First-principles data

Mo3VS7Se (Cm), at 6 GPa by optB88-vdW (remark: doubtful) => electronic density of states near the Fermi level (within about 0.4 eV) 0.249 states/eV per atom
Cs2TaCl6 (Fm-3m) by RPBE => mean atomic volume 37 A^3/atom; vs experiment: volume = 30.10 Å³/atom (200 K, diffraction)